compound	symmetry	system	theory	remark	calculated smallest direct gap [eV]	measured
epsilon-FeSi	P213	-	AM05	doubtful: the gap is so narrow that the bands may be crossed or inverted	0.147	smallest direct gap = 0.08 eV (single crystal, 4.2 K, infrared reflectivity and THz spectroscopy)
SiC2	P-3m1	-0.5% biaxial strain in the (0001) plane	r2SCAN meta-GGA	-	2.520	-
ordered Rb₀.₅K₀.₅AlCl₄	#65	-	r2SCAN+rVV10	-	4.439	-
ScNbO4	Pmn21	-3% uniaxial strain along [001], other dimensions held	DFT-LDA	-	2.422	unstrained ScNbO4 (monoclinic wolframite-type, P2/c): band gap = 4.8 eV (powder, UV-vis diffuse reflectance)
CaMgF₄	#123	(100) in-plane biaxial strain of -1%	DFT (PBE)	-	6.257	-
CaFCl	P4/nmm	-	GW (G0W0@PBE)	-	8.838	-
ordered Hg₀.₂₅Zn₀.₇₅S	#115	(001) in-plane biaxial strain of +1.2%	HSE06@PBE	-	2.266	-
LaYO₃	#164	-	PBE0@PBE	-	6.477	-